CsPdAu₃C₆N₆ (space group P312)
functional: TPSS
remark: doubtful: the average over energy may be far from the value at the Fermi level itself, and can even change the other way
density of states within about 0.4 eV of the Fermi energy: 0.329 states/eV per atom

monoclinic ferrocene (C₁₀H₁₀Fe), under 2 GPa
functional: rVV10
effective mass of electrons: 3.35 m_e

Mg₂TaSe₃ (space group P3̄m1)
functional: RPA@r2SCAN
formation enthalpy: -0.93 eV per atom

NaP₃O₈ (space group C2/m)
functional: r²SCAN
formation enthalpy: -2.25 eV per atom

WFe₄ (space group I4/m)
functional: GGA-PBEsol
remark: doubtful
density of states within about 0.2 eV of the Fermi energy: 1.461 states/eV per atom
GH: 134.7 GPa
isotropic Young's modulus in the Voigt–Reuss–Hill (VRH) scheme: 353.3 GPa
elastic constant C11: 468.5 GPa
elastic constant C12: 209.2 GPa
elastic constant C13: 260.9 GPa

KCaSn₂O₆ (space group Cmmm)
functional: GGA-PBEsol
density of states within about 0.2 eV of the Fermi energy: 0.673 states/eV per atom

molybdenum(VI) fluoride (space group P3̄1m), under 1.5 GPa
functional: r2SCAN+D3(BJ)
mean atomic volume: 12.6 Å3/atom
experiment: MoF6 (Pnma) at ambient pressure: volume = 14.21 Å³/atom (diffraction)

Na₂TlAsO₄ (space group I4̄2m)
functional: LAK
mean atomic volume: 15.7 Å3/atom

Zr₂InN (space group P6₃/mmc), under biaxial strain of -1.6% in the (0001) plane
functional: SevenNet-0 (machine-learned potential)
strain energy: 3.037 meV per atom
⟨σ∥⟩ (tension positive): -1.737 GPa

GdAgOSe (space group P4/nmm), under biaxial strain of +1.5% in the (001) plane
functional: r²SCAN
highest spin moment of any atom: 6.753 μB
strain energy: 3.996 meV per atom
⟨σ∥⟩ (tension positive): 2.370 GPa

CdZn₂STe₂ (space group C222)
functional: GGA-PBEsol
density of states within about 0.2 eV of the Fermi energy: 0.019 states/eV per atom
GH: 24.37 GPa
isotropic Young's modulus in the Voigt–Reuss–Hill (VRH) scheme: 64.31 GPa
ν (Hill average): 0.320
speed of sound (longitudinal, polycrystalline): 3.871 km/s
transverse wave speed cT in a polycrystalline solid: 1.994 km/s

Cu₆Si₂O₇ (space group P2/c)
functional: GW (G₀W₀@r2SCAN)
calculated energy band gap: 1.28 eV